At the HSE06 hybrid DFT level, zinc aluminate spinel (Fd3̄m) shows a magnetic moment per atom of 0.0 μB/atom.
According to r2SCAN meta-GGA, 211 MAX phase Ti₂AlC has a D_calc of 4.02 g/cm3, a formation energy with respect to competing phases of -12 meV per atom and a density of states at the Fermi energy of 0.32 per eV per atom. When it is measured, the density is 4.1 g/cm³ (211 MAX phase).
At the Meep, on PBEsol level, Pt₃Bi₂Se₂ (I2₁3) (gap: HSE06) shows a mask's best-focus shift between two pitches of 7.7 nm and a dense-line contrast of the mask of 94.4 %.
At the r2SCAN+U level, MgCoO₂ (P4/mmm) (temperature: 300) shows a 4-phonon to total scattering rate ratio τ_4ph⁻¹/τ_tot⁻¹ for heat-carrying modes (phonon BTE, r2SCAN+U, 300 K) of 7.5 %, a Λ50 (r2SCAN+U phonon BTE, 300 K) of 55.2 nm and an enhancement of lattice thermal conductivity by isotopic purification at 300 K (r2SCAN+U) of 3.3 %.
At the perturbation theory (r2SCAN) level, Cu₂ZnSiTeS₃ (Cm) shows an ε∞ (AMSET input) of 7.7.
According to r2SCAN meta-GGA, hexagonal ZrP (P63/mmc) has a volume per atom of 19 Å3/atom. As measured, ZrP (Fm-3m) has a volume of 18.30 Å³/atom (diffraction).
At the PBE0 level, BaO3 (Aea2) shows a static dielectric constant ε0 of 10.
At the Boltzmann equation in r2SCAN+U+rVV10, with H's mass set to 19 level, GdH₂Br (R3̄m) (temperature: 300, mass of: H, mass: 19.0) (remark: without scattering by spins) shows a Tr(κph)/3 at T = 300 K from the phonon Boltzmann equation at the r2SCAN+U level, with one atomic species assigned a different mass of 4.52 W m⁻¹ K⁻¹, a largest eigenvalue of the κl tensor at 300 K (Peierls–Boltzmann equation, r2SCAN+U, mass of one species rescaled) of 6.10 W m⁻¹ K⁻¹, a smallest principal value of the lattice thermal conductivity tensor at 300 K from the Boltzmann transport equation with r²SCAN+U and a modified mass for one element of 1.36 W m⁻¹ K⁻¹, a κL,max/κL,min at 300 K with the mass of one element modified (r²SCAN+U, BTE) of 4.49, an average isotopically pure lattice thermal conductivity at 300 K (BTE, r2SCAN+U, atomic mass of one element modified) of 4.55 W m⁻¹ K⁻¹ and a lattice thermal conductivity along the a axis at 300 K from the Boltzmann transport equation using r²SCAN+U, with the mass of one element altered of 6.10 W m⁻¹ K⁻¹.
According to Boltzmann equation in the hybrid HSE06, with Li's mass set to 23, Li2MnGeO4 (Pmn21) (temperature: 300, mass of: Li, mass: 23.0) has a HSE06-BTE average phonon linewidth normalized by frequency at 300 K with mass substitution on one element of 1.62 %, a κC/(κP + κC) at T = 300 K (phonon BTE, HSE06, mass substitution on one element) of 3.35 %, a 4ph share of the total scattering rate of heat-carrying phonons at 300 K (HSE06 phonon BTE, mass substitution on one element) of 5.0 % and a κL-weighted median phonon MFP at 300 K (HSE06 BTE, one element's atomic mass modified) of 47.9 nm.
According to HSE06 hybrid DFT, Ag₂ZnGeTe₄ (I4̄) (temperature: 300) has a largest principal value of the lattice thermal conductivity tensor at 300 K (HSE06, phonon BTE) of 1.61 W m⁻¹ K⁻¹, an isotopically pure mean κL at 300 K (HSE06, BTE) of 1.59 W m⁻¹ K⁻¹, a relative weight of the four-phonon channel in the scattering of phonons that carry heat, from HSE06-based Boltzmann transport at 300 K of 21.7 %, a HSE06 BTE mean free path Λ50 at 50% thermal conductivity accumulation at 300 K of 84.7 nm, an a-axis lattice thermal conductivity at 300 K (BTE, HSE06) of 1.56 W m⁻¹ K⁻¹ and a κL along b at 300 K (BTE, HSE06) of 1.56 W m⁻¹ K⁻¹.
According to r2SCAN meta-GGA, Ba₂LaTaO₆ (C2/m) has a D_calc of 7.08 g/cm3, a formation energy with respect to competing phases of -31 meV per atom and a cohesive energy of the solid of 6.68 eV/atom.
According to Boltzmann equation in r2SCAN, Na₂Ti₃O₇ (sodium trititanate) (P2₁/m) has a proportion of the phonon thermal conductivity due to interband tunnelling at 300 K in r2SCAN of 37.06 %, a κL,max/κL,min at 300 K (r2SCAN, BTE) of 2.08, a lowest principal lattice thermal conductivity at 300 K from the phonon Boltzmann equation with r2SCAN force constants of 1.36 W m⁻¹ K⁻¹, an average frequency-normalised phonon broadening at 300 K at the r2SCAN level of 7.1 % and an orientation-averaged phonon thermal conductivity at 300 K from r²SCAN Boltzmann transport calculations of 2.08 W m⁻¹ K⁻¹.